- In3GaPSb3 [Pm], +1.5% shear strain between [001] and [010]: SevenNet-l3i5 (machine-learned potential) elastic strain energy 0.393 meV/atom, shear stress σs 0.260 GPa
- rock-salt burnt lime: RPA@r2SCAN ΔHf -3.23 eV per atom; vs measured: formation enthalpy = -635 kJ/mol (298 K, Kubaschewski thermochemical tables)
- ordered Sc0.8Ga0.2N [No. 71]: DFT-PBEsol harmonic average of the effective mass of holes over crystal directions 0.406 m₀, shear modulus (VRH average) 143.7 GPa, modulus of elasticity (Hill average) 352.0 GPa, ν_VRH 0.224, longitudinal sound velocity vl (polycrystalline) 9.089 km s⁻¹
- In4PAsSb2 [No. 25], under biaxial strain of +0.5% in the (001) plane: DFT (r2SCAN) (remark: without LO-TO splitting) top zone-centre optical mode 280 cm^-1
- tetragonal rutile vanadium(IV) oxide, external pressure of 10 GPa: BEEF-vdW mean atomic volume 9.7 Å^3/atom; vs measured: VO2 (P42/mnm) at ambient pressure: volume = 9.77 Å³/atom (diffraction)
- ZrAlSe (zirconium aluminum selenide) [No. 129], keeping the ZrGaSe lattice: SevenNet-0 (machine-learned potential) lowest zone-center optical phonon frequency (negative if imaginary) 77.57 cm^-1
- L12 VRh3, +1.2% uniaxial strain parallel to [001]: MS1 mean atomic volume 13.4 Å^3/atom; vs measured: unstrained VRh3 (Pm-3m): volume = 13.66 Å³/atom (diffraction)
- BaCaIn2Al2Te8 [No. 89], under biaxial strain of -2% in the (001) plane: OFR2 elastic strain energy 5.415 meV/atom, average of the two in-plane principal stresses (tension taken as positive) -1.159 GPa
- β′-molybdic anhydride: DD-r2SCANH calculated band gap 2.91 eV; vs measured: MoO3 (α, orthorhombic): band gap = 3.0 eV (bulk, approximate value)
- FePd3 [P4/mmm]: DFT-PBEsol crystallographic density Dx 11.13 g cm⁻³, average nearest-neighbour interatomic distance 2.701 Å, a-axis lattice constant 3.836 Å, unit cell dimension c 3.803 Å, ⟨d⟩ from the Pd site to its 12 NNs 2.705 Å
- Hf-Sc-Cu compound HfScCu [No. 129]: DFT (r2SCAN) (remark: doubtful) Drude ħω_p (c-axis component) 2.924 eV
- Mg3MoP4 (magnesium molybdenum phosphide) [No. 31], +0.5% uniaxial strain parallel to [100]: DFT (LDA) calculated band gap 0.64 eV
- magnesium monosulfide (MgS) [No. 136]: hybrid DFT (HSE06) calculated lowest direct band-gap energy E_dir 4.502 eV
- Hf-Ni-Al compound Hf2NiAl [No. 25]: PET-OMat-S (machine-learned potential) shear modulus (VRH average) 24.05 GPa, modulus of elasticity (Hill average) 67.35 GPa, ν_VRH 0.400, longitudinal sound velocity vl (polycrystalline) 3.719 km s⁻¹, transverse wave speed cT in a polycrystalline solid 1.517 km s⁻¹, Debye temperature (elastic) 196.6 K
- Ga3AlN2P2 [Cm], -0.75% uniaxial strain along [010]: DFT (r2SCAN) (remark: without LO-TO splitting) top zone-centre optical mode 571 cm^-1
- Mg-Mn-Ru-Al compound Mg4Mn3RuAl4 [No. 71]: DFT (r2SCAN) (remark: doubtful) transverse wave speed cT in a polycrystalline solid 3.616 km s⁻¹, Debye temperature (elastic) 443.4 K